Simulation summary

Q: What does r2SCAN ΔSCF with a full core hole give for the H₃CO–Si–Si–NH₂ surface dimer?
A: The shift in 2p binding energy of the Si atom on the left is 0.76 eV and the Si 2p binding energy shift of the right atom is 0.52 eV.

Task: estimate the r2SCAN+rVV10 result for the (103) surface of ThNi₂Ge₂ in No. 139 (spin-paired calculation).
Answer: electron work function 4.10 eV

Q: What does r2SCAN+rVV10 give for PbTh₃Si₄O₁₆ in No. 8?
A: The magnetization M is 0.00 Bohr magnetons per atom.

Task: estimate the r2SCAN meta-GGA result for Li₂BaPt₂ in No. 139.
Answer: volume per atom 20.8 Å³ per atom

Task: estimate the r2SCAN meta-GGA result for AlN: AlN with 2 Ge added, and 2 Al and 1 N removed, in charge state +1, structure 6ea58e.
Answer: E − E_initial -1.36 eV

Task: estimate the PBE-D3(BJ) result for CAN-type SiO2 at 400 K and 8 bar.
Answer: framework energy relative to the quartz phase 10.4 kJ/mol per T

Q: What does r2SCAN+rVV10 give for Zn₃PI₃ in No. 6?
A: The enthalpy of formation is -0.54 eV atom⁻¹.

Task: estimate the r2SCAN+rVV10 result for the (210) surface of ullmannite (nickel antimony sulfide) (spin-paired calculation).
Answer: electron work function 4.73 eV

Q: What does GGA-PBE give for the (110) surface of Heusler LaAg₂In?
A: The surface formation energy is 0.85 J m-2.

Task: estimate the HSE06 hybrid DFT result for CdSb₂O₆ in No. 136.
Answer: calculated energy band gap 1.98 eV
Experiment gives CdSb2O6 (P-31m) a band gap of 3.48 eV (powder, diffuse reflectance).

Q: What does HSE06 hybrid DFT give for RbInBr₂ in No. 141?
A: The calculated energy band gap is 3.03 eV.

Task: estimate the r2SCAN+rVV10 result for double perovskite cesium sodium lanthanum chloride.
Answer: enthalpy of formation -2.53 eV atom⁻¹
Measurements on Cs2NaLaCl6 (Fm-3m) find a formation enthalpy of -2391 kJ/mol (ideal cryolite (elpasolite), cubic, single crystal, 298 K, solution calorimetry with thermochemical cycle).

Q: What does r2SCAN meta-GGA give for Pb₂BiTe₄ in No. 166?
A: The enthalpy of formation is -0.31 eV atom⁻¹.

Task: estimate the r2SCAN+rVV10 result for lead(II) hydroxide in No. 11.
Answer: magnetization M 0.00 Bohr magnetons per atom

Task: estimate the r2SCAN+rVV10 result for chromous chloride in No. 12.
Answer: volume per atom 22.5 Å³ per atom
When CrCl2 (Pnnm) is measured, the volume is 23.00 Å³/atom (diffraction).

Q: What does PET-OMat, on slabs that it relaxed and DFT didn't give for BaCdOS in No. 186?
A: The weighted surface energy of the Wulff shape (slabs relaxed by MLIP only) is 0.47 J m-2, the fraction of the equilibrium crystal shape covered by its dominant {hkl} family, from slabs relaxed only with a machine-learning potential is 64 %, the flatness of the Wulff construction from ML-relaxed slabs without DFT relaxation is 1, the equilibrium crystal shape (ECS) elongation from MLIP-only slab relaxations is 2.28 and the sphericity of the equilibrium crystal shape (MLIP-only slab relaxation) is 0.86.

Q: What does GGA-PBE give for BaTaSe₃ in No. 194?
A: The enthalpy of formation is -1.30 eV atom⁻¹.

Task: estimate the learned potential, on a structure that it relaxed and DFT didn't result for the (001) surface of Er₂NiSn₆ in No. 38.
Answer: E_ads(H) (MLIP relaxation and energy) -0.04 eV, MLIP adsorption energy of CH₃ (MLIP-relaxed structure) 0.31 eV and hydrogen adsorption energy minus CH₃ adsorption energy, relaxed and evaluated with a machine-learning interatomic potential -0.35 eV

Q: What does PET-MAD (on structures that it relaxed, not DFT) give for the (201) surface of Ca2MgGe2 in P4/mbm?
A: The MLIP activation barrier E_a for NH₃ dissociation from the gas phase at MLIP-optimized geometries is 0.13 eV and the dissociation barrier of adsorbed NH₃ (MLIP, on MLIP-relaxed structures) is 0.97 eV.

Q: What does r2SCAN meta-GGA give for RhF2 in P21/c?
A: The enthalpy of formation is -1.39 eV atom⁻¹.

Q: What does r2SCAN meta-GGA give for RaNiSi in No. 64?
A: The enthalpy of formation is -0.41 eV atom⁻¹.

Task: estimate the r2SCAN meta-GGA result for the (10-11) surface of HfZr2 in P6/mmm.
Answer: surface formation energy 1.94 J m-2

Q: What does r2SCAN (on a learned potential's structures, which DFT didn't relax again where its forces were small, with any size correction from that potential's own relaxations) give for BaZnO2 in Cmcm (ion: Zn, by: vacancy, directions: 1)?
A: The migration barrier for vacancy-mediated Zn diffusion is 1.45 eV.

Task: estimate the r2SCAN meta-GGA result for BaLa2O4 in Fd-3m.
Answer: volume per atom 20.6 Å³ per atom

Q: What does r2SCAN meta-GGA give for the (0001) surface of PbZrMo₂S₆ in No. 176 (alternative slab cut) (remark: may be polar)?
A: The surface formation energy is 0.41 J m-2.

Task: estimate the r2SCAN+rVV10 result for YSiCl in No. 63.
Answer: area-normalized exfoliation energy 13.7 meV Å⁻²

Q: What does r2SCAN meta-GGA give for Rb₆B₁₆N₁₆Te₃ in No. 149?
A: The volume per atom is 19.9 Å³ per atom.

Task: estimate the spin-polarised PBEsol result for the strained Rh/Co₃/Rh₁/Ag₁ heterostructure (ε = −0.5%).
Answer: electronic work function φ 4.85 eV and work per unit area to detach the cap 5.41 J m-2

Q: What does GGA-PBEsol give for 20 µm of 3C-B2AsP, doped to 4e15 cm⁻³?
A: The energy of formation from the binary constituents is 15.0 meV atom⁻¹.

Q: What does rev-vdW-DF2 give for dicalcium plumbide in No. 62?
A: The D_calc is 5.04 g/cm^3, the energy relative to the most stable decomposition products is -77 meV atom⁻¹ and the D(E_F) is 0.07 per eV per atom.

Q: What does r2SCAN meta-GGA give for LaPaIr₂ in No. 59?
A: The magnetization M is 0.00 Bohr magnetons per atom.

Task: estimate the r2SCAN meta-GGA result for SrZnO2 in Pnma.
Answer: enthalpy of formation -2.33 eV atom⁻¹